Simulation summary

PET-MAD-S 1.6+D3(BJ) (machine-learned potential) gives tetragonal Ba₂PbSnF₈ (P4mm, No. 99) a cell volume per atom of 17.2 Å³/atom. PET-OMat-S (machine-learned potential) gives rhombohedral ordered MgS₀.₆Se₀.₄ (R3m, No. 160) a cell volume per atom of 24.6 Å³/atom. AM05 predicts that monoclinic ordered CdS₀.₂₅Se₀.₇₅ (Cm, No. 8) (+3% [010] uniaxial strain) has a cell volume per atom of 27.9 Å³/atom. SevenNet-l3i5 (machine-learned potential) predicts that rhombohedral RhPt (R3̄m, No. 166) (-3% equibiaxial strain in (101̄0)) has a cell volume per atom of 14.6 Å³/atom. Experimentally, FeTe2 (Pnnm) has a volume of 21.44 Å³/atom (diffraction). DFT (PBE) predicts that marcasite iron ditelluride has a cell volume per atom of 21.4 Å³/atom. DFT (PBEsol) predicts that rhombohedral ordered Ge₀.₁₂₅Si₀.₈₇₅ (R3, No. 146) has a cell volume per atom of 18.4 Å³/atom. DFT (PBEsol) predicts that tetragonal PbTi₂ZrO₆ (P4/mmm, No. 123) has a cell volume per atom of 11.5 Å³/atom. DFT (PBEsol) predicts that RbNb2O5 (Cmmm) has a cell volume per atom of 12.6 Å³/atom. SevenNet-l3i5 (machine-learned potential) gives L12 Pd₃Fe a cell volume per atom of 14.8 Å³/atom. DFT (PBE) gives orthorhombic Ti₃Ru₂Al₃ (Pmm2, No. 25) a cell volume per atom of 15.1 Å³/atom. DFT (PBE) gives orthorhombic AuCuIn (Cmcm, No. 63) (-2% equibiaxial strain in (001)) a cell volume per atom of 17.3 Å³/atom. SevenNet-l3i5 (machine-learned potential) predicts that orthorhombic KBiZr₂O₆ (Amm2, No. 38) has a cell volume per atom of 15.0 Å³/atom. SevenNet-l3i5 (machine-learned potential) gives cubic Ge₃N₄ (trigermanium tetranitride) (I4̄3d, No. 220) a cell volume per atom of 11.6 Å³/atom. Experimentally, HgS (F-43m) has a volume of 25.05 Å³/atom (diffraction). PET-OMat-S (machine-learned potential) predicts that beta-mercury(II) sulfide (F4̄3m, No. 216) has a cell volume per atom of 27.0 Å³/atom. PET-OMat-S (machine-learned potential) gives trigonal TaSiC₂ (P3m1, No. 156) (-2.4% equibiaxial strain in (0001)) a cell volume per atom of 11.9 Å³/atom. Experimentally, SiO2 (P3121) has a volume of 12.54 Å³/atom (diffraction). DFT (PBEsol) predicts that trigonal SiO₂ (silicon(IV) oxide) (P3₁21, No. 152) has a cell volume per atom of 12.8 Å³/atom. Experimentally, unstrained Ag2S (P21/c) has a volume of 18.90 Å³/atom (diffraction). PW91 predicts that Ag2S (Cmcm) (-2.4% biaxial strain in the (001) plane) (remark: doubtful: it relaxed to a cell whose proportions differ from the given one's by over 8%) has a cell volume per atom of 22.0 Å³/atom. PET-OMat-S (machine-learned potential) predicts that TaNbCN (Pmm2) (-1.2% biaxial strain in the (010) plane) has a cell volume per atom of 11.1 Å³/atom. DFT (PBE) gives orthorhombic TiTaNb₂ (Pmmm, No. 47) a cell volume per atom of 17.9 Å³/atom. PET-MAD-S 1.6 (machine-learned potential) predicts that rhombohedral Y₃Sc₄N₇ (R3̄m, No. 166) (ordered R3̄m structure with 29% unlike-atom pairs) has a cell volume per atom of 12.7 Å³/atom. DFT-LDA predicts that monoclinic Bi₅SbAs₆ (Cm, No. 8) has a cell volume per atom of 26.5 Å³/atom. SevenNet-0 (machine-learned potential) gives tetragonal ordered Mg₀.₅Zn₂.₅Sb₂ (P4̄2m, No. 111) (at 1.5 GPa) a cell volume per atom of 25.7 Å³/atom. DFT (PBE) gives YScSb4 (Amm2) (at 1 GPa) a cell volume per atom of 25.6 Å³/atom. MACE-MPA-0+D3(BJ) (machine-learned potential) gives CaZnO2 (P-4m2) (+0.75% biaxial strain in the (001) plane) a cell volume per atom of 12.9 Å³/atom.